Computed values

Compound & Space group & Case & Theory & Remark & Result & observed \\
\hline
orthorhombic HfNb₄N₅ & Immm & - & DFT (PBEsol) & - & a-axis lattice constant 3.098 Å; unit-cell parameter b 4.362 Å; lattice parameter c 15.83 Å; mass density 9.629 g/cm^3; mean NN distance 2.181 Å; shortest bond length from Hf to its first coordination sphere 2.173 Å & - \\
monoclinic ordered W₀.₁₂₅Mo₀.₈₇₅ & P2/m & +0.8% biaxial strain parallel to (100) & DFT (PBE) & - & a-axis lattice constant 2.723 Å; unit-cell parameter b 9.024 Å; lattice parameter c 5.289 Å; mass density 11.10 g/cm^3; mean NN distance 2.723 Å; shortest bond length from Mo to its first coordination sphere 2.723 Å & - \\
monoclinic GaAl₅P₆ & Cm & -1.6% axial strain in the [010] direction & DFT-LDA & - & direction-averaged hole mass m_h (harmonic mean) 0.305 m_0 & - \\
YGaAlN3 & Cm & +1.5% uniaxial strain along [100] & mBJ & - & electron effective mass 0.79 m_0 & - \\
orthorhombic tantalum(V) oxide & Cmmm & -1.6% biaxial strain parallel to (001) & MACE-MPA-0+D3(BJ) (machine-learned potential) & - & E_strain 12.21 meV atom⁻¹; average in-plane stress (tensile positive) -9.054 GPa & - \\
BaSnCO & P3m1 & on the lattice of BaGeCO & HSE06 hybrid DFT & - & calculated band-gap energy 1.8 eV & - \\
Nb2IrNiSi2 & R-3m & - & DFT (PBEsol) & - & formation energy -0.2 eV atom⁻¹ & - \\
orthorhombic LaTiO3 & Pnma & -1.5% biaxial strain in the (001) plane & DFT (PBEsol) & - & distance from O to its farthest first-shell neighbor 1.999 Å; out-of-plane strain normal to (001) 1.631 % & - \\
orthorhombic AuNiIn₈ & C222 & - & DFT (PBEsol) & - & volume 23 A^3/atom & - \\
tetragonal RuNi₂Si₆ & I4/mmm & - & rSCAN & - & density of states N(E) averaged over approximately E_F ± 0.2 eV 0.283 states/eV per atom & - \\
monoclinic ordered ZnS₀.₇₅Se₀.₂₅ & Pm & +1.5% axial strain in the [001] direction & HSE06@PBE & - & calculated E_g^dir 2.841 eV & - \\
GeSb2Se2Te2 & - & sheet, +1.5% biaxial strain in its plane & RPBE & - & calculated E_g^dir 0.556 eV & - \\
In2Ga2SbBi3 & Pm & -3.6% biaxial strain in the (001) plane & WC & - & calculated band-gap energy 0.0 eV & - \\
hexagonal-diamond Ge & P63/mmc & +1% uniaxial strain along [11-20], other dimensions held & Tersoff (force field) & - & E_strain 1.095 meV atom⁻¹; uniaxial stress (+ tensile, − compressive) 1.541 GPa & - \\
cubic MoC & Fm-3m & - & DFT (PBE) & - & density of states N(E) averaged over approximately E_F ± 0.2 eV 0.645 states/eV per atom; average band velocity magnitude at E_F 5.786 10⁵ m/s; shear modulus (VRH average) 159.6 GPa; polycrystalline Young's modulus (Hill) 413.0 GPa; second-order elastic constant C11 660.3 GPa; second-order elastic constant C12 171.7 GPa & - \\
wurtzite GaAs & P63mc & +3% biaxial strain in the (0001) plane & Tersoff (force field) & - & E_strain 16.44 meV atom⁻¹; average in-plane stress (tensile positive) 3.753 GPa & - \\
AuScZr2O6 & Pmm2 & - & DFT-LDA & doubtful: it includes the strain energy of another functional's geometry & formation energy -2.9 eV atom⁻¹ & - \\
trigonal titanium(IV) sulfide & P3̄m1 & - & vdW-DF-cx & - & volume 19 A^3/atom & volume = 18.96 Å³/atom (diffraction) \\
trigonal calcium nitride hydride & P3̄m1 & - & HSE06@PBE & - & calculated E_g^dir 2.928 eV & - \\
cubic ordered Mg₀.₇₅Zn₀.₂₅S & Pm3̄m & -2.25% biaxial strain parallel to (001) & RPBE & - & E_strain 9.018 meV atom⁻¹; average in-plane stress (tensile positive) -3.667 GPa & - \\
rhombohedral LaScB₂S₆ & R3̄ & - & PET-OMat-S+D3(BJ) (machine-learned potential) & - & bulk modulus B 67 GPa & - \\
tetragonal In₂AlAs₃ & I4̄m2 & - & r2SCAN meta-GGA & - & calculated E_g^dir 0.787 eV & - \\
hexagonal Y166 & P6/mmm & - & DFT (PBEsol) & - & magnetic moment per atom 1.0 μB/atom & - \\
Ga2AlSb3 & P3m1 & - & DFT (PBEsol) & - & second-order elastic constant C33 104.2 GPa; second-order elastic constant C44 26.73 GPa & - \\
In2GaAlO6 & R3 & - & MACE-MPA-0 (machine-learned potential) & - & formation energy -2.1 eV atom⁻¹ & - \\
orthorhombic CdNi₂Nb₂O₉ & Cmc2₁ & - & PBE+U & - & largest atomic spin magnetic moment 1.530 μ_B & - \\
aluminum antimonide & - & ultrathin sheet & HSE06@PBE & - & calculated band-gap energy 1.3 eV & - \\
trigonal Al₃B₅N₈ & P3m1 & - & r²SCAN+D3(BJ) & - & volume 10 A^3/atom & - \\
rhombohedral RuCo₄Si₁₀ & R3̄m & uniaxial [0001] strain of +3%, laterally clamped & DFT (PBE) & - & mean NN distance 2.338 Å; shortest bond length from Ru to its first coordination sphere 2.482 Å; distance from Ru to its farthest first-shell neighbor 2.614 Å & - \\
rhombohedral TaMoC₂ & R3̄m & - & PET-OMAD-S (machine-learned potential) & - & volume 11 A^3/atom & - \\
tetragonal aluminium tantalate & I4₁md & - & PBE0@PBE & - & calculated E_g^dir 5.277 eV & - \\
Ga2NBr & P3m1 & - & DFT-LDA & doubtful: the gap is so narrow that the bands may be crossed or inverted & calculated E_g^dir 0.315 eV & - \\